Computed values

formula; symmetry; case; method; remark; result; experiment
TiSi2TaC4; P3m1; -1.5% uniaxial strain along [0001]; PBE; -; "a 3.243 Å; length of lattice vector c 10.65 Å; volumetric mass density 5.701 g/cm^3; average nearest-neighbour interatomic distance 1.943 Å; shortest Ti–X distance (X in the first shell) 2.004 Å; distance from Ti to its farthest first-shell neighbor 2.086 Å"; -
HfTi₃Si₂Ge₂; No. 6; -2.25% isotropic strain within the (001) plane; PBE; -; electronic density of states near the Fermi level (within about 0.2 eV) 0.341 states/eV per atom; -
Ni₃Pd; No. 225; at a pressure of 5 GPa; LDA; -; "electronic density of states near the Fermi level (within about 0.2 eV) 1.831 states/eV per atom; mean magnitude of the group velocity on the Fermi surface 2.185 10⁵ m/s; spin polarization near the Fermi level -45.03 %; largest local magnetic moment (spin contribution) 0.533 Bohr magnetons"; -
Hf₂ZrSSe₅; No. 156; +1% isotropic strain within the (0001) plane; PBE; -; calculated min. direct gap 0.861 eV; -
YBiTe₃; No. 160; -; HSE06@PBE; -; calculated min. direct gap 1.225 eV; -
Hg2ZnTe3; C2; +2% biaxial strain in the (100) plane; PBEsol; -; cell volume per atom 29.1 Å³ per atom; -
WGe2SiO8; Immm; -; PET-MAD-S 1.6 (machine-learned potential); -; cell volume per atom 9.5 Å³ per atom; -
LaSc₂S₄I; No. 123; using the LaSc₂S₄Br cell parameters; PBEsol; -; bulk modulus B0 63 GPa; -
GaBNP; P-6m2; -; PBE+D3; -; cell volume per atom 15.6 Å³ per atom; -
PbH₂; No. 136; at a pressure of 16 GPa; PBE; -; cell volume per atom 12.0 Å³ per atom; -
ZrPtNi₂Si₄; No. 6; at a pressure of 8 GPa; PBEsol; -; cell volume per atom 13.2 Å³ per atom; -
GeHfO₄; No. 65; -; PBE; -; cell volume per atom 11.4 Å³ per atom; GeHfO4 (I41/a): volume = 10.34 Å³/atom (diffraction)
PtMoSe₄; No. 156; -; GFN1-xTB (tight binding); doubtful: it relaxed to a cell whose proportions differ from the given one's by over 8%; cell volume per atom 19.4 Å³ per atom; -
ordered Mg₀.₂₅Zn₀.₇₅O; No. 26; 33% unlike-species pairs, Pmc21 ordering; RPBE; doubtful: it includes the strain energy of another functional's geometry; ΔE relative to the Pmn21 configuration -1.193 meV per atom; -
InScN2; P-4m2; +0.5% biaxial strain in the (001) plane; SevenNet-l3i5+D3(BJ) (machine-learned potential); -; "E_strained − E_unstrained 0.275 meV per atom; average in-plane stress (σxx + σyy)/2 (tensile > 0) 0.589 GPa"; -
CrSi2; P6422; -; HSE06; -; calculated energy gap 1.23 eV; band gap = 0.35 eV (C40 hexagonal, indirect)
CdInAlO₄; No. 160; +0.8% isotropic strain within the (112̄0) plane; revPBE+D3; doubtful; hole eff. mass (directional harmonic avg.) 2.825 m0; -
PbSnTe2; Pmma; +0.5% biaxial strain in the (001) plane; optB88-vdW; doubtful; electronic density of states near the Fermi level (within about 0.2 eV) 0.063 states/eV per atom; -
In₂GaAlN₄; No. 121; -; GFN1-xTB (tight binding); -; cell volume per atom 14.7 Å³ per atom; -
Ni₅Ge₃; No. 15; uniaxial strain ε = +2% along [001]; PBEsol; -; cell volume per atom 12.1 Å³ per atom; -
W₃Ta₄; No. 160; -; PET-OMat-S (machine-learned potential); -; enthalpy of formation 0.31 eV/atom; -
La₃NbO₇; No. 63; -3.6% isotropic strain within the (001) plane; PBE; -; calculated min. direct gap 2.814 eV; -
InGaO3; P63/mmc; -; PBEsol; -; cell volume per atom 11.5 Å³ per atom; volume = 11.42 Å³/atom (diffraction)
Sr3ZnIrO6; R-3c; -; PBEsol; -; cell volume per atom 13.4 Å³ per atom; -